At the PET-MAD-S 1.6 (machine-learned potential) level, Sr$_{6}$CuN (C2/m) shows a heat of formation of -0.2 eV per atom.
At the mBEEF level, ordered Hg$_{0.8}$Mg$_{0.2}$S$_{0.8}$Se$_{0.2}$ (R3m) (remark: doubtful: the gap is so narrow that the bands may be inverted) shows an electron effective mass m* of 0.04 m_e.
According to HSE12s, rhombohedral LaGaO$_{3}$ (R$\bar{3}$c) (ε$_{biax}$ = +1.2% in the (0001) plane) has a theoretical energy gap of 5.6 eV. Experiment gives unstrained LaGaO3 (Pnma) a band gap of 4.4 eV.
At the HISS level, FeGa$_{3}$ (P4$_{2}$/mnm) shows a theoretical energy gap of 1.1 eV.
At the PET-MAD-S 1.6 (machine-learned potential) level, Rb$_{3}$OI (Pm$\bar{3}$m) shows a bulk modulus of 18 GPa.
At the MACE-MPA-0 (machine-learned potential) level, YRu$_{2}$AsSi (I4mm) (remark: without LO-TO splitting) shows a highest-frequency Γ mode without LO–TO splitting of 341 cm-1.
At the HSEsol level, Fe$_{2}$In$_{3}$ (P$\bar{3}$m1) shows a D(E) averaged from about 0.2 eV below to about 0.2 eV above E$_{F}$ of 0.234 states/eV per atom, a spin polarization ratio near the Fermi energy of -14.04 % and a maximum spin magnetic moment on a single atom of 2.941 μB.
According to r²SCAN, ordered Sn$_{0.5}$Ge$_{0.5}$S$_{0.25}$Se$_{0.75}$ (R3m) ([11$\bar{2}$0] axis strained uniaxially by -1.5%) (remark: without LO-TO splitting) has a highest-frequency Γ mode without LO–TO splitting of 245 cm-1.
At the SevenNet-0 (machine-learned potential) level, Fe$_{2}$PbO$_{4}$ (Fd$\bar{3}$m) (remark: not the ground state) shows a bulk modulus of 102 GPa.
According to MS1, LaRu$_{2}$AsP (I4mm) has a heat of formation of -0.9 eV per atom.
According to HSE, Sr$_{2}$RuTlO$_{6}$ (Fm$\bar{3}$m) (remark: not the ground state) has a heat of formation of -1.7 eV per atom.
According to GGA-PBEsol, SrSnP (P21/m) has a lattice parameter a of 4.150 Å, a lattice constant b of 4.122 Å, a cell length c of 9.748 Å, a mass density of 4.837 g/cm³, a mean NN distance of 2.792 Å and a mean P–neighbor distance (2 nearest neighbors) of 2.320 Å.
At the optB88-vdW level, MgHg$_{3}$RhNi (C2/m) shows an atomic volume of 21 Å³/atom.
According to OFR2, In4NP2As (Pmm2) has a D(E) averaged from about 0.4 eV below to about 0.4 eV above E$_{F}$ of 0.041 states/eV per atom.
At the r²SCAN level, 8H-ZnS (P63mc) (at 12 GPa) shows a theoretical energy gap of 3.3 eV. In experiments on ZnS (8H, P63mc) at ambient pressure, the band gap is 3.83 eV.
According to rVV10, Sn2TiSe4Te2 (C2/m) (at 6 GPa) has a lowest ω$_{opt}$(Γ) (< 0 if imaginary) of 42.15 cm-1.
At the GGA-PBEsol level, TiPtSi (F$\bar{4}$3m) (ε$_{biax}$ = +0.5% in the (001) plane) shows a lowest ω$_{opt}$(Γ) (< 0 if imaginary) of 255.8 cm-1, a lattice thermal conductivity (κ$_{xx}$ + κ$_{yy}$ + κ$_{zz}$)/3 at 300 K of 30.68 W/mK, a lattice contribution to the thermal conductivity normal to the c axis at 300 K of 30.41 W/mK, a c-axis component of the lattice thermal conductivity tensor at 300 K of 31.22 W/mK and a lattice thermal conductivity (κ$_{xx}$ + κ$_{yy}$ + κ$_{zz}$)/3 at 300 K with one isotope per element of 32.14 W/mK.
According to MACE-MPA-0 (machine-learned potential), ordered SnMnS$_{1.5}$Te$_{0.5}$ (Pm) has a heat of formation of -0.4 eV per atom.
According to r²SCAN+D3(BJ), PtSe2 (C2/m) has an atomic volume of 22 Å³/atom. Experimentally, PtSe2 (P-3m1) has a volume of 20.18 Å³/atom (diffraction).
At the LDA level, Cu3In2Ge (P6/mmm) (on the lattice of Ni3In2Ge) shows a D(E) averaged from about 0.2 eV below to about 0.2 eV above E$_{F}$ of 0.362 states/eV per atom.
According to LDA, CsCl-type RuAl (ε$_{biax}$ = -0.5% in the (110) plane) has an atomic volume of 13 Å³/atom. Experimentally, unstrained RuAl (Pm-3m) has a volume of 13.39 Å³/atom (diffraction).
According to GAM, Nb4VCrMn6 (I4/mmm) has a D(E) averaged from about 0.4 eV below to about 0.4 eV above E$_{F}$ of 0.933 states/eV per atom.
At the AM05 level, AgZr$_{4}$InC$_{2}$ (P$\bar{6}$m2) shows a heat of formation of -0.6 eV per atom.
According to GGA-PBEsol, LaHfIr$_{2}$ (P4/mmm) has a Debye temperature from elastic constants of 213.5 K.